Computed values

Calculations on LaCuO2 (P63/mmc) (-0.5% biaxial strain in the (0001) plane) with r2SCAN yield a lattice strain Δd/d_0 of the (0001) planes of 0.378 %.

Calculations on AlCo3Ge2 (P6/mmm) with LDA yield a net magnetic moment μ of 0.00 μ_B/atom.

Calculations on CN4Nb3Ta2 (P3m1) (in the unit cell of Ta2W3CN4) with PBEsol yield a phonon-limited in-plane resistivity ρ_ab at 300 K of 13.79 μΩ-cm, a phonon-limited electrical resistivity ρ_c at 300 K of 77.01 μΩ-cm, a λ of 0.190 and an electron mean free path at 300 K of 11.10 nm.

Calculations on GaMgNO (Pca21) with LDA (remark: doubtful: it includes the strain energy of another functional's geometry) yield an E_form of -1.82 eV per atom.

With LDA, we obtain for Zn2Cd2SSeTe2 (Fmm2) an E_form of -0.41 eV per atom.

With PBEsol, we obtain for N8Ta7W (P-3m1) a polycrystalline P-wave velocity of 6.560 km/s, a S-wave velocity of the polycrystalline material of 3.841 km/s and a θ_D^el of 579.0 K.

Calculations on AsB3GaN3 (R3m) with r2SCAN+rVV10 yield a density of electronic states g(E) within roughly 0.2 eV on either side of the Fermi level of 0.062 states/eV per atom.

With HSE06, we obtain for RuSi (ruthenium monosilicide) (R-3m) a calculated energy gap of 0.00 eV. Experimentally, RuSi (P213) has a band gap of 0.31 eV (activated resistivity).